DFT results

At the r²SCAN+SOC level, HfTe4 (P4/mcc) shows a volume of 32.4 Å3/atom.
At the r2SCAN level, Os4Ga (I4/m) shows a volume of 14.1 Å3/atom.
According to r²SCAN+D4, CdInPSe (R3m) has a volume of 26.9 Å3/atom.
At the PBEsol level, YLu2Sc3Pd6 (Immm) shows a volume of 18.7 Å3/atom.
Measurements on TaIr3 (Pm-3m) find a volume of 14.70 Å³/atom (diffraction). At the MACE-MPA-0 (machine-learned potential) level, L12 TaIr3 (Pm-3m) shows a volume of 15.1 Å3/atom.
At the PET-MAD-S 1.6 (machine-learned potential) level, HgZnSe2 (Cm) shows a volume of 26.0 Å3/atom.
At the PBEsol level, ZrPtPd4 (F-43m) shows a volume of 15.8 Å3/atom.
At the PBEsol level, BSi2P (I-42d) shows a volume of 15.1 Å3/atom.
According to optB86b-vdW, TaNbRu (Fmm2) has a volume of 16.5 Å3/atom.
According to PBEsol, Ti2PtSi2 (P4/mbm) has a volume of 14.5 Å3/atom.
According to r2SCAN, In4SeS (C2/m) has a volume of 25.9 Å3/atom.
According to MACE-MPA-0 (machine-learned potential), SrCoSeO6 (P312) has a volume of 12.7 Å3/atom.